Within DFT-r2SCAN, BiO2 [P42/mnm] (at 4 GPa) is found to have a ΔV/V of -2.726 %.

In the lab, HfO2 (P21/c) shows a shear modulus of 109.2 GPa (powder, sonic resonance at room temperature). In the lab, HfO2 (monoclinic, P21/c) shows a Young's modulus of 240 GPa (298 K). In the lab, HfO2 (phase not stated) shows a Poisson's ratio of 0.2. cubic HfO2 [No. 225] was studied in DFT-PBEsol, where its arithmetic mean of the Voigt and Reuss shear moduli equals 120.7 GPa, its Hill-averaged Young's modulus equals 315.4 GPa, its energy relative to the Pca21 phase equals 48.01 meV per atom, its ν (Hill average) equals 0.307 and its polycrystalline longitudinal elastic wave velocity v_l equals 6.260 km/s.

Te [No. 221] was studied in DFT-PBE, where its N(E) within ~0.2 eV of E_F equals 0.575 states/eV per atom and its average Fermi velocity equals 15.55 10⁵ m/s.

GdLiOS [No. 129] (+1% biaxial strain parallel to (001)) was studied in DFT-PBE, where its a-axis length equals 3.918 Å, its c lattice constant equals 8.558 Å, its calculated density equals 5.365 g/cm3, its mean nearest-neighbour distance equals 2.356 Å, its minimum first-shell distance around S equals 2.437 Å and its maximum distance from S to its first-shell neighbors equals 2.437 Å.

SrNa4S2F2 [No. 123] was studied in PBE+D3(BJ) (remark: doubtful), where its hole conductivity effective mass (directional harmonic mean) equals 1.909 m₀.

Within DFT-PBEsol, WHfO5 [No. 6] (-2% biaxial strain parallel to (001)) is found to have a maximum distance from O to its first-shell neighbors of 2.118 Å and an ε_⊥ (normal to the (001) plane) of 0.951 %.

Pb2HfSnO6 [P4/mmm] was studied in DFT-PBEsol (remark: doubtful), where its hole conductivity effective mass (directional harmonic mean) equals 1.642 m₀.

Within MACE-MPA-0+D3(BJ) (machine-learned potential), GaAl3O6 [R-3] (R-3 order with 12% unlike pairs) is found to have a formation energy per atom of -2.96 eV/atom.

La2PbSnO6 [I4/m] was studied in MACE-MPA-0 (machine-learned potential), where its formation energy per atom equals -2.36 eV/atom.

Within DFT-PBE, Ni6CoMn [No. 12] (biaxially strained by +1% in the (001) plane, cell otherwise fixed) is found to have a calculated band-gap energy of 0.00 eV.

Within GFN1-xTB (tight binding), Bi3SbTe6 [No. 160] is found to have an average volume per atom of 30.2 Å³ per atom.

Within PW91, HfZr2TiN4 [C2] (remark: doubtful: it includes the strain energy of another functional's geometry) is found to have a formation energy per atom of -1.94 eV/atom.

Sn2K2Se5 [No. 15] was studied in DFT-PBE, where its m_e* equals 0.45 m₀.

CdSn4S3Te2 [No. 160] was studied in PET-OMat-S (machine-learned potential), where its formation energy per atom equals -0.35 eV/atom.

Within DFT-PBEsol, SnSi2C3 [No. 44] is found to have a frequency of the lowest Γ-point optical mode (negative values denote imaginary frequencies) of 192.3 cm-1.

Ta2AgLaO7 [No. 119] was studied in SevenNet-l3i5 (machine-learned potential), where its formation energy per atom equals -2.65 eV/atom.

Mg2PI [No. 156] was studied in PET-OMAD-S (machine-learned potential), where its formation energy per atom equals -0.64 eV/atom.

Measurements on unstrained SnCdO3 (Pnma) find an optical gap of 3.0 eV (at an unstated temperature). Within LAK, SnCdO3 [No. 12] (-2% biaxial strain parallel to (001)) is found to have a calculated band-gap energy of 1.31 eV.

Within DFT-PBE, an ultrathin sheet of SnZrTe4 is found to have a WF of 5.05 eV.

WIrO5 [No. 38] was studied in PBE+rVV10L, where its N(E) within ~0.2 eV of E_F equals 0.244 states/eV per atom.

Within DFT-r2SCAN, Al2Nb5C3 [No. 166] is found to have a formation energy per atom of -0.66 eV/atom.

Within SevenNet-l3i5 (machine-learned potential), YSbTeSe [No. 160] (remark: without LO-TO splitting) is found to have a highest Γ-point phonon frequency of 164 cm-1.

wurtzite-derived ZnSiN2 (uniaxially strained by -1.5% along [100]) was studied in DFT-PBEsol, where its calculated band-gap energy equals 3.46 eV.

In experiments on unstrained PtFe (P4/mmm), the band gap is 0 eV (metallic, no gap). PtFe [No. 221] (fixed FeCo cell) was studied in DFT-PBE, where its calculated band-gap energy equals 0.00 eV.